W2SiN (P4/mmm, tetragonal) / PET-OMat-S (machine-learned potential) (remark: without LO-TO splitting) / top optical phonon 500 cm-1
cubic perovskite CaMoO3 (Pm-3m), on the lattice of SrMoO3 / DFT-PBEsol (remark: without LO-TO splitting) / top optical phonon 630 cm-1
CoNi3GeSi3 (Pm) / GFN1-xTB (tight binding) (remark: doubtful: it relaxed to a cell whose proportions differ from the given one's by over 8%; without LO-TO splitting) / top optical phonon 341 cm-1
LiZnF3 (Pm-3m, cubic) / DFT-PBE (remark: without LO-TO splitting) / top optical phonon 643 cm-1
PbAl2TiO6 (R32, rhombohedral) / MACE-MPA-0 (machine-learned potential) (remark: without LO-TO splitting) / top optical phonon 769 cm-1
NaZnP (P6_3mc, hexagonal) / BLYP (remark: without LO-TO splitting) / top optical phonon 296 cm-1
cubic perovskite BZO, -1.6% biaxial strain in the (110) plane / DFT-PBE (remark: without LO-TO splitting) / top optical phonon 518 cm-1; vs experiment: unstrained BaZrO3 (cubic perovskite, Pm-3m): highest zone-centre phonon 516 cm⁻¹ (single crystal, infrared reflectivity with Kramers-Kronig analysis)
Ta2W3Re (Cmm2, orthorhombic) / MACE-MPA-0 (machine-learned potential) (remark: without LO-TO splitting) / top optical phonon 184 cm-1
ordered Al0.5Ga0.5N (R-3m, rhombohedral) / DFT-PBEsol (remark: without LO-TO splitting) / top optical phonon 684 cm-1
cesium chloride (Pm-3m, cubic) / DFT-PBE (remark: without LO-TO splitting) / top optical phonon 75 cm-1; vs experiment: CsCl (Pm-3m): highest zone-centre phonon 101 cm⁻¹ (film, far-infrared transmission)
Ag2CdPb (F-43m, cubic) / PET-OMat-S (machine-learned potential) (remark: without LO-TO splitting) / top optical phonon 94 cm-1
NiAl2 (P-3m1, trigonal) / DFT-PBE (remark: doubtful: differences from other cells or methods may come from unequal k-meshes, smearings or other settings; without LO-TO splitting) / top optical phonon 350 cm-1
CsCl-type nickel monoaluminide, -1.5% biaxial strain in the (001) plane / DFT-PBEsol (remark: without LO-TO splitting) / top optical phonon 310 cm-1
MnCo2NiB2 (Cm, monoclinic) / PET-OMat-S (machine-learned potential) (remark: without LO-TO splitting) / top optical phonon 531 cm-1
rock-salt LaS (Fm-3m) / MACE-MPA-0 (machine-learned potential) (remark: without LO-TO splitting) / top optical phonon 226 cm-1
GePN3 (Amm2, orthorhombic), on the lattice of SnPN3 / DFT-r2SCAN (remark: without LO-TO splitting) / top optical phonon 903 cm-1